DFT results

[r2SCAN+rVV10] S4Sb2Sr3Te2 (space group R-3m): density = 4.69 g/cm³, energy above competing phases = 35 meV/atom, cohesive energy = 4.03 eV/atom
[a learned potential, at 300 K with vibrations, on a structure that the potential relaxed and DFT didn't] zinc-blende MgSe (space group F-43m): volume at 300 K with vibrations by a learned potential = 25.99 Å³ per atom
[r2SCAN+U] SrHgO2 (strontium mercury oxide) (space group R-3m): volume = 20 Å³/atom [lab value: SrHgO2 (P3221): volume = 20.14 Å³/atom (diffraction)]
[r2SCAN] KBiF4 (space group P21): formation energy = -2.8 eV/atom
[r2SCAN] Ag2O6RuSb (space group R-3): formation energy = -1.0 eV/atom
[r2SCAN] CuMnVO4 (space group Imma): magnetic moment = 0.0 μB/atom
[HSE06] Bi2Ge5S8 (space group Cm): calculated band gap = 1.4 eV
[r2SCAN] NaCrF3 (sodium chromium fluoride) (space group Cc): spin polarisation of a current along its best direction = 0.0 %, largest altermagnetic splitting = 0.00 eV, mean altermagnetic splitting = 0.000 eV, lead of the best altermagnetic order over the best other = -24.2 meV per magnetic atom
[HSEsol] Al2S2Te (space group Cc): calculated band gap = 2.3 eV
[r2SCAN] CeMn2Ge2N (space group P4/mmm): spin polarisation of a current along its best direction = 0.0 %, largest altermagnetic splitting = 0.00 eV, mean altermagnetic splitting = 0.000 eV
[PBE] TiCoB4 (space group Cmmm): density = 5.11 g/cm³, energy above competing phases = 128 meV/atom, cohesive energy = 6.42 eV/atom, states at Fermi level = 0.46 per eV per atom
[rev-vdW-DF2] CsAg2AuTe2 (cesium silver gold telluride) (space group P1): density = 7.06 g/cm³